Calculated properties

Stillinger-Weber (force field) gives Cd₅S₅SeZn (space group #3) (remark: without LO-TO splitting) a highest-frequency Γ mode without LO–TO splitting of 416 cm-1. MACE-MPA-0+D3(BJ) (machine-learned potential) predicts that ordered Ti₀.₂₅Zr₀.₇₅O₂ (space group #21) (remark: without LO-TO splitting) has a highest-frequency Γ mode without LO–TO splitting of 755 cm-1. Tersoff (force field) gives O₂Si (space group #227) (-0.5% biaxial strain in the (111) plane) (remark: without LO-TO splitting) a highest-frequency Γ mode without LO–TO splitting of 1249 cm-1. In experiments on unstrained O2Si (P42/mnm), the highest zone-centre phonon is 966.2 cm⁻¹ (Raman). SevenNet-l3i5 (machine-learned potential) predicts that Mg2HfZrSi2 (space group P-3m1) (remark: without LO-TO splitting) has a highest-frequency Γ mode without LO–TO splitting of 326 cm-1. MACE-MPA-0 (machine-learned potential) gives HfO₆Si₂ (space group #15) (remark: without LO-TO splitting) a highest-frequency Γ mode without LO–TO splitting of 1045 cm-1. PBE+D3(BJ) gives ScTaCl₈ (scandium tantalum chloride) (space group #3) (+1% biaxial strain in the (001) plane) (remark: without LO-TO splitting) a highest-frequency Γ mode without LO–TO splitting of 405 cm-1. DFT (LDA) predicts that γ-AlTi (remark: without LO-TO splitting) has a highest-frequency Γ mode without LO–TO splitting of 318 cm-1. CHGNet 0.3.0 (machine-learned potential) gives B2 CoAl (space group Pm-3m) (at 6 GPa) (remark: without LO-TO splitting) a highest-frequency Γ mode without LO–TO splitting of 247 cm-1. DFT-PBEsol predicts that ordered ZnSe₀.₅Te₀.₅ (space group #160) (remark: without LO-TO splitting) has a highest-frequency Γ mode without LO–TO splitting of 214 cm-1. PET-MAD-S 1.6 (machine-learned potential) gives cubic K2SnCl6 (space group Fm-3m) (+2.25% biaxial strain in the (001) plane, other dimensions held) (remark: without LO-TO splitting) a highest-frequency Γ mode without LO–TO splitting of 308 cm-1. Experiment gives unstrained K2SnCl6 (Fm-3m) a highest zone-centre phonon of 322 cm⁻¹ (powder, Raman spectroscopy). PET-MAD-S 1.6 (machine-learned potential) predicts that wurtzite GaN (space group P63mc) (+3% biaxial strain in the (11-20) plane) (remark: without LO-TO splitting) has a highest-frequency Γ mode without LO–TO splitting of 631 cm-1. As measured, unstrained GaN (P63mc) has a highest zone-centre phonon of 692 cm⁻¹ (300 K, inelastic x-ray scattering). MACE-MPA-0+D3(BJ) (machine-learned potential) predicts that AlB₃N₂P₂ (space group #25) (remark: without LO-TO splitting) has a highest-frequency Γ mode without LO–TO splitting of 1325 cm-1. PET-OMat-S (machine-learned potential) gives FeCo2Ni (space group P-6m2) (remark: without LO-TO splitting) a highest-frequency Γ mode without LO–TO splitting of 274 cm-1. DFT (LDA) gives ZrSnSe₄ (zirconium tin selenide) (space group #164) (remark: without LO-TO splitting) a highest-frequency Γ mode without LO–TO splitting of 261 cm-1. CHGNet 0.3.0 (machine-learned potential) gives a sheet of VSe2 (remark: without LO-TO splitting) a highest-frequency Γ mode without LO–TO splitting of 249 cm-1. DFT-PBEsol gives NaCl-type AsLa (+1% uniaxial strain along [110]) (remark: without LO-TO splitting) a highest-frequency Γ mode without LO–TO splitting of 132 cm-1. DFT-PBEsol predicts that a two-dimensional structure of InAlO₃ (indium aluminum oxide) (on the lattice of GaAlO3) (remark: without LO-TO splitting) has a highest-frequency Γ mode without LO–TO splitting of 675 cm-1. DFT-PBEsol predicts that TiMoN₂ (titanium molybdenum nitride) (space group #187) (on the lattice of HfMoN2) (remark: without LO-TO splitting) has a highest-frequency Γ mode without LO–TO splitting of 545 cm-1. DFT (LDA) predicts that WReO₆ (tungsten rhenium oxide) (space group #51) (remark: without LO-TO splitting) has a highest-frequency Γ mode without LO–TO splitting of 1028 cm-1. MACE-MPA-0 (machine-learned potential) predicts that Tl₂OsBr₆ (thallium osmium bromide) (space group #225) (remark: without LO-TO splitting) has a highest-frequency Γ mode without LO–TO splitting of 205 cm-1. MACE-MPA-0 (machine-learned potential) gives AuBiO₂ (gold bismuth oxide) (space group #99) (remark: doubtful: it relaxed to a cell whose proportions differ from the given one's by over 8%; without LO-TO splitting) a highest-frequency Γ mode without LO–TO splitting of 417 cm-1. SevenNet-l3i5 (machine-learned potential) gives ScInN2 (space group R-3m) (remark: without LO-TO splitting) a highest-frequency Γ mode without LO–TO splitting of 561 cm-1. AM05 gives B1 CHf (+0.5% uniaxial strain along [001]) (remark: doubtful: the differences between the cells may be largely numerical noise or rounding; without LO-TO splitting) a highest-frequency Γ mode without LO–TO splitting of 465 cm-1. DFT-PBEsol predicts that orthorhombic MgGeN2 (space group Pna21) (remark: without LO-TO splitting) has a highest-frequency Γ mode without LO–TO splitting of 772 cm-1. DFT-PBEsol predicts that a sheet of NbSe2 (+0.5% biaxial strain in its plane) (remark: without LO-TO splitting) has a highest-frequency Γ mode without LO–TO splitting of 292 cm-1. PET-OMAD-S (machine-learned potential) predicts that N₂SiZn (space group #156) (remark: without LO-TO splitting) has a highest-frequency Γ mode without LO–TO splitting of 999 cm-1. DFT-PBEsol gives WSe₃ (tungsten selenide) (space group #129) (remark: without LO-TO splitting) a highest-frequency Γ mode without LO–TO splitting of 335 cm-1. PET-OMat-S (machine-learned potential) gives Al2NP (space group P3m1) (remark: without LO-TO splitting) a highest-frequency Γ mode without LO–TO splitting of 629 cm-1. PW91 gives a two-dimensional structure of GeSSe (remark: without LO-TO splitting) a highest-frequency Γ mode without LO–TO splitting of 355 cm-1. PET-MAD-S 1.6 (machine-learned potential) gives ZrWGe4 (space group P2) (remark: without LO-TO splitting) a highest-frequency Γ mode without LO–TO splitting of 262 cm-1. DFT-PBEsol predicts that CNaPTi₂ (space group #99) (remark: without LO-TO splitting) has a highest-frequency Γ mode without LO–TO splitting of 602 cm-1. MACE-MPA-0 (machine-learned potential) gives NdGaGe (space group P-6m2) (remark: not the ground state; without LO-TO splitting) a highest-frequency Γ mode without LO–TO splitting of 251 cm-1.